Simulation summary

When Tl2ZnB2O5 in P-1 is calculated with r²SCAN, the energy of formation is -1.87 eV per atom.
When ReIrAl3 in P4/mmm is calculated with r²SCAN, the energy of formation is -0.59 eV per atom.
When NaRh2Sn2 in P4/mbm is calculated with r²SCAN, the energy of formation is -0.44 eV per atom.
When Al5C3N in P63/mmc is calculated with r2SCAN+rVV10, the energy of formation is -0.50 eV per atom.
We ran r²SCAN on Na3VO4 (sodium orthovanadate) in Pnma and found that its energy of formation is -2.31 eV per atom. In experiments on Na3VO4 (phase not stated), the formation enthalpy is -420 kcal/mol (298 K).
We ran revTPSS on Ti2BN in Pmmm and found that its energy of formation is -1.40 eV per atom.
We ran r²SCAN on CrP2 (chromium diphosphide) in C2/m and found that its energy of formation is -0.35 eV per atom.
We ran r²SCAN on MgZn2In3Al4SnSbN12 in P1 and found that its energy of formation is -0.62 eV per atom.
We ran r2SCAN+rVV10 on Sn2TeI2 in P21/m and found that its energy of formation is -0.41 eV per atom.
We ran r²SCAN on HfZr3O6 in Cmm2 and found that its energy of formation is -3.37 eV per atom.
When η-MgZn2 is calculated with PBEsol, the energy of formation is -0.15 eV per atom. Measurements on MgZn2 (P63/mmc) find a formation enthalpy of -32.7 kJ/mol (298 K, tin solution calorimetry).
When Mo7Si15BAsO48 in P1 is calculated with r2SCAN+U, the energy of formation is -2.61 eV per atom.
When β-gallium selenide in P63/mmc is calculated with HSE06+D3, the energy of formation is -0.67 eV per atom. Experiment gives GaSe (P-6m2) a formation enthalpy of -159 kJ/mol (298 K).
When Gd3BiO3 in C2/m is calculated with r²SCAN, the energy of formation is -2.96 eV per atom.
When GdRhTiO5 in Pbam is calculated with r2SCAN+U, the energy of formation is -2.80 eV per atom.
When LaZr2N4 in Fd-3m is calculated with r²SCAN, the energy of formation is -1.51 eV per atom.
We ran r²SCAN on Ca3SnO3Te in Pmn21 and found that its energy of formation is -2.36 eV per atom.
We ran r²SCAN on TaAu2 in Cmcm and found that its energy of formation is -0.04 eV per atom.
When RbOsO4 in Pbcn is calculated with r2SCAN+rVV10, the energy of formation is -1.38 eV per atom.
We ran r2SCAN+rVV10 on CoSbSe in P213 and found that its energy of formation is -0.31 eV per atom.
When SnTcSb10As12Te36 in Pm is calculated with r2SCAN+rVV10, the energy of formation is -0.05 eV per atom.
We ran r²SCAN on KSm3Cu8Si8 in P4/mmm and found that its energy of formation is -0.46 eV per atom.
When Ac3SiN4F in I4/mcm is calculated with r²SCAN, the energy of formation is -1.86 eV per atom.
We ran r2SCAN+rVV10 on Mg3In2Cl8 in P63/mmc and found that its energy of formation is -1.81 eV per atom.